First-principles data

HgS5Se2Zn6 (space group #160), neutral V_Zn (site 4 of 6), supercell size: 42 atoms, reference: pure elements; r²SCAN; defect formation energy 4.3 eV
SSeSn (space group #216), Cl_S, 1 of 16 replaced; HSE; theoretical width of the largest electronic gap close to EF 1.317 eV; theoretical HOMO-LUMO gap 0.000 eV; vs measured: SSeSn (alloy, P-3m1): band gap = 1.59 eV (nanostructure, diffuse reflectance)
Pd3V13 (space group #38), neutral v_V (site 4 of 7), supercell size: 32 atoms, chemical potential limit: V-rich; HSE (remark: doubtful: it includes the strain energy of another functional's geometry); defect formation energy 3.1 eV
Fe5GeNi6, film, in (001) orientation,, ca. 10 Å thick, in the ordered crystal's own setting, outermost Fe sites occupied by Co; HSE; theoretical bandgap energy 0.0 eV
RbO3 (space group P21/c), (001) surface, 3.7 Å film; GGA-PBEsol; average distance from each atom to its closest neighbor 1.720 angstrom; z_max − z_min of the slab's atomic positions 2.145 angstrom; smallest interatomic separation 1.349 angstrom
C40 CrSi2 (space group P6222), Zn substituting for Si, 1 in 18; PBEsol+U+SOC (remark: doubtful: the moment doesn't fit the electron count, so bands are partly filled on this k-mesh); total spin moment per cell 12.76 Bohr magnetons; maximum site-projected spin moment 2.165 Bohr magnetons; maximum absolute local orbital moment 0.007 Bohr magnetons
Mg6Pd2Cu (space group P-3m1); EAM (force field) (remark: without LO-TO splitting); highest Γ-point phonon frequency 324 cm-1
C6CrNb2V3W2 (space group #6); HSEsol (remark: doubtful: it includes the strain energy of another functional's geometry); WNbV2C3–WNbCr2C3 mixing energy (R3m endmembers as reference) 9.093 meV atom⁻¹
Pt2SSe2Te (space group #6), neutral Se_i, 24-atom simulation cell; optB88-vdW; density of states within about 0.4 eV of the Fermi energy 0.276 states/eV per atom
Mn5Ga6 (space group Immm); GGA-PBEsol; magnetic moment per atom 1.1 μB per atom
lithium metatantalate (LiTaO3) (space group #63), (010) slab, 15.1 Å slab; SCAN; work function 5.6 eV
Sn2HfF8, sheet; r²SCAN; theoretical width of the largest electronic gap close to EF 5.286 eV; theoretical HOMO-LUMO gap 5.286 eV
CoIrRh2Zr4 (space group #6); GGA-PBEsol; average volume per atom 17 Å³/atom
Cu3Ir2 (space group #166); MACE-MPA-0 (machine-learned potential); C44 67.32 GPa; Poisson's ratio from the Hill-averaged bulk and shear moduli 0.313; polycrystalline longitudinal elastic wave velocity vl 4.734 km/s; isotropic aggregate VS 2.471 km/s; Debye characteristic temperature from elastic data 347.6 K
Ag2Ti (space group #129); OFR2; density of states within about 0.4 eV of the Fermi energy 0.519 states/eV per atom
TiCoAs (space group Pnma), (010) surface, 7.3 Å film; HSE (remark: doubtful: it includes the strain energy of another functional's geometry); surface energy σ 2.4 J/m2